With AM05+U, we obtain for MnAl2Te4 (space group Fmm2) a net magnetic moment μ of 0.00 μ_B/atom.
With LDA, we obtain for NiBr₂ (nickelous bromide) (space group R3̄m, No. 166) a net magnetic moment μ of 0.00 μ_B/atom.
When MnFe2Al (Fm-3m) at ambient pressure is measured, the saturation moment per atom is 0.395 μB (magnetization). Calculations on MnFe₂Al intermetallic (space group I4/mmm, No. 139) (at 12 GPa) with PBEsol yield a net magnetic moment μ of 0.00 μ_B/atom.
Calculations on B2 cobalt monosilicide with HSEsol yield a net magnetic moment μ of 0.47 μ_B/atom.
With r²SCAN, we obtain for CoPtB (space group Ima2) a net magnetic moment μ of 0.51 μ_B/atom.
With PBE, we obtain for CoCuAl2 (space group P4/mmm) a net magnetic moment μ of 0.12 μ_B/atom.
With r²SCAN+rVV10, we obtain for CaFeSi₂O₆ (space group C2/c, No. 15) a net magnetic moment μ of 0.40 μ_B/atom.
Calculations on manganese vanadium molybdenum oxide (Mn₂VMoO₈) (space group C2/m, No. 12) with r²SCAN yield a net magnetic moment μ of 0.75 μ_B/atom.
With r²SCAN, we obtain for NiHfO3 (space group R3c) (on the lattice of NiTiO3) a net magnetic moment μ of 0.00 μ_B/atom.
Calculations on Fe₃Pt₄Ni₅ intermetallic (space group Pmmm, No. 47) with r²SCAN yield a net magnetic moment μ of 1.29 μ_B/atom.
Calculations on half-Heusler ErNiSb (space group F4̄3m, No. 216) with PBE yield a net magnetic moment μ of 0.93 μ_B/atom.
With r²SCAN, we obtain for titanium niobium oxide (TiNbO₄) (space group I4̄m2, No. 119) a net magnetic moment μ of 0.13 μ_B/atom.
With PBEsol, we obtain for CoPt₂Ni₂ intermetallic (space group Imm2, No. 44) a net magnetic moment μ of 0.77 μ_B/atom.
With r²SCAN, we obtain for WVO4 (space group Cmmm) a net magnetic moment μ of 0.37 μ_B/atom.
With WC, we obtain for Sr2FeTaO6 (space group P4/mmm) a net magnetic moment μ of 0.38 μ_B/atom.
With PBE, we obtain for MnNbS4 (space group Amm2) (+2.4% biaxial strain in the (100) plane) a net magnetic moment μ of 0.00 μ_B/atom.
With PBE+U, we obtain for CsMnSe₂O₈ (space group C2, No. 5) a net magnetic moment μ of 0.00 μ_B/atom.
Calculations on MnMoB2 (space group I-4m2) (on the lattice of WMoB2) with PBE yield a net magnetic moment μ of 0.49 μ_B/atom.
Calculations on lanthanum iron scandium oxide (La₂FeScO₆) (space group P4/mmm, No. 123) with PBEsol+U yield a net magnetic moment μ of 0.24 μ_B/atom.
Calculations on VReS₃Se (space group P3m1, No. 156) with LDA yield a net magnetic moment μ of 0.01 μ_B/atom.
With PBE+U, we obtain for RbZnCoF6 (space group Imma) a net magnetic moment μ of 0.00 μ_B/atom.
With PBE, we obtain for MnCuZnAl intermetallic (space group P4mm, No. 99) (+2.25% shear strain between [100] and [001]) a net magnetic moment μ of 0.60 μ_B/atom.
With PBE, we obtain for manganese zinc silicide (Mn₆ZnSi₄) (space group R3̄m, No. 166) a net magnetic moment μ of 0.93 μ_B/atom.
Calculations on MoCr2Pb6 (space group C222) with PBE (remark: not the ground state; doubtful) yield a net magnetic moment μ of 0.71 μ_B/atom.